Crystal; Space group; Case; Theory; Cell volume per atom [Å^3/atom]; measured
NiSn; P63/mmc; +1.5% uniaxial strain along [0001]; r²SCAN; 17; unstrained NiSn (P63/mmc): volume = 18.18 Å³/atom (diffraction)
InGaAs2; Cm, no. 8; biaxial ε_∥ = -0.75%, (001) plane; r²SCAN; 25; -
TiCu3In4; P4/mmm, no. 123; -; HSE; 18; -
Ga3Al2BP6; P3m1, no. 156; -; GFN1-xTB (tight binding); 20; -
In4N2PAs; I-4; -; r2SCAN+rVV10; 20; -
ZrNi6Si4; P-6m2, no. 187; -; PET-OMat-S (machine-learned potential); 12; -
InAlS3; Cc, no. 9; -; LDA; 23; -
RbLuRuH6; F-43m, no. 216; -; r2SCAN+D3(BJ)-ATM; 11; -
Ag2ScBSe4; I-4, no. 82; -; MACE-MPA-0 (machine-learned potential); 24; -
Mg2Y2Cu2As3P; Cm, no. 8; -; PET-MAD-S 1.6 (machine-learned potential); 20; -
LiIn2SbTe2; I-4m2, no. 119; biaxial ε_∥ = -0.75%, (110) plane; PBEsol+D3(BJ); 31; -
Cu4ZrS4; I-42m, no. 121; -; SCAN+rVV10; 18; -
Cd4HgSSe4; R3m; +1.6% biaxial strain in the (0001) plane; Stillinger-Weber (force field); 28; -
NaGaGeS4; I-4, no. 82; -; r²SCAN; 24; -
LaRhSi3; I4mm; -; PET-OMAD-S (machine-learned potential); 17; -
Ag2CdSiSe2Te2; Fmm2, no. 42; -; PET-MAD-S 1.6 (machine-learned potential); 29; -
CsYSTe; R3m; -; HISS; 34; -
Sc2IrCo; Fm-3m, no. 225; -; SCAN+rVV10; 16; -
NaAgS; P4/nmm, no. 129; -; PBEsol+D3(BJ); 18; -
TlHBr; Immm, no. 71; -; PET-OMat-S (machine-learned potential); 36; -
RbNaGa2Si2; P4mm, no. 99; -; PET-OMat-S (machine-learned potential); 26; -
SiSn; P-6m2; -0.8% biaxial strain in the (0001) plane; HSE; 27; -
D019 WCo3; -; biaxial ε_∥ = -2%, (0001) plane; GGA-PBEsol; 11; unstrained WCo3 (P63/mmc): volume = 11.69 Å³/atom (diffraction)
iron(III) antimonate; Cmmm, no. 65; -; r2SCAN+rVV10; 11; -
cerium nickel borocarbide; I4/mmm, no. 139; -; r2SCAN-L; 11; -
Hg4Zn2S3Se3; P3m1, no. 156; -; BEEF-vdW; 27; -
KIrSe2; R3m, no. 160; -; mBEEF; 23; -
hexagonal Na3P; P63/mmc; -; r²SCAN; 23; volume = 23.32 Å³/atom (165 K, diffraction)
KNaAg2C4N4; P2/m, no. 10; at a pressure of 4 GPa; LDA; 14; -
Ti3Au; Cmcm, no. 63; -; GGA-PBEsol; 16; Ti3Au (Pm-3m): volume = 17.83 Å³/atom (diffraction)
GaSbTeO6; P312, no. 149; -; MACE-MPA-0 (machine-learned potential); 15; -
rock-salt NbC; Fm-3m; +1.5% uniaxial strain along [111]; r²SCAN; 11; unstrained NbC (Fm-3m): volume = 11.16 Å³/atom (diffraction)